Simulation summary

- CuAu-I AlGaAs2, uniaxially strained by +2% along [001], zero transverse strain: HSE06@PBE calculated lowest direct bandgap 1.835 eV
- rhombohedral FeCr3O6 in R3, rhombohedral: rigid-ion Morse (force field) elastic stiffness constant C44 126.2 GPa, ν_H 0.290, aggregate compressional wave velocity V_P 8.606 km s⁻¹, polycrystalline shear wave velocity 4.678 km s⁻¹, elastic-constant Debye temperature T_D 727.4 K
- CaHoPd2 in Fm-3m, +3% biaxial strain in the (001) plane, other dimensions held: PBE (remark: not the ground state; doubtful) total DOS at the Fermi energy 8.141 states/eV per atom
- HfNbCN in R3m, +3% uniaxial strain along [1-100]: LDA average DOS within approximately ±0.2 eV of the Fermi level 0.328 states/eV per atom, Fermi-surface average of v_F 6.795 10⁵ m/s, strain energy 13.66 meV atom⁻¹, uniaxial tensile stress (negative in compression) 13.25 GPa
- tungsten diselenide (WSe2), freestanding sheet, under an in-plane biaxial strain of +1%: HSE03 calculated lowest direct bandgap 1.701 eV
- tetragonal CdLi2SiTe4 in I-4, tetragonal: PBE formation energy -0.53 eV/atom
- wurtzite InAs in P63mc, +3% biaxial strain in the (0001) plane: GFN1-xTB (tight binding) strain energy 13.41 meV atom⁻¹, average in-plane stress (tensile positive) 2.502 GPa
- trigonal AlInSb2 in P3m1, trigonal, (0001) plane strained biaxially by -0.5%: HSE06 calculated energy band gap 1.03 eV
- orthorhombic NbZrSi4 in F222, orthorhombic: PET-OMat-S (machine-learned potential) min. optical phonon freq. at Γ (imag. as negative) 169.0 1/cm
- triclinic Te4Se5 in P1, triclinic, (100) plane strained biaxially by +0.75%: PBEsol a-axis length 6.858 Å, lattice constant b 6.934 Å, c 6.935 Å, crystal density 6.012 g/cc, ⟨d_NN⟩ 2.607 Å, d_min(Te–first shell) 2.655 Å
- zinc-blende gallium nitride, external pressure of 10 GPa: PET-OMat-S (machine-learned potential) G_Hill 108.2 GPa, Young's modulus E in the Hill approximation 277.0 GPa, relative enthalpy ΔH vs. the P63/mmc polymorph -220.2 meV atom⁻¹ [experiment: GaN (F-43m): Young's modulus 293 GPa (film, Berkovich nanoindentation); GaN (P63mc) at ambient pressure: shear modulus 120 GPa (isotropic average)]
- rutile tantalum dioxide in P42/mnm, tetragonal, +1.5% [001]/[100] shear strain: PBEsol ⟨d_NN⟩ 2.007 Å, d_min(O–first shell) 2.007 Å, longest O bond length in the first coordination shell 2.071 Å
- monoclinic AgW3 in P2/m, monoclinic: LAK (remark: doubtful: it includes the strain energy of another functional's geometry) formation energy 0.61 eV/atom
- cubic perovskite cesium lead iodide: PBE0 calculated energy band gap 2.69 eV
- rhombohedral VNbC2 in R-3m, rhombohedral: PBE crystal density 6.849 g/cc, ⟨d_NN⟩ 2.148 Å, a-axis length 3.076 Å, c 14.90 Å, mean distance between the niobium site and the 6 closest atoms 2.206 Å
- trigonal In4Cu7Ni in P-3m1, trigonal, external pressure of 16 GPa: PBEsol average DOS within approximately ±0.4 eV of the Fermi level 0.241 states/eV per atom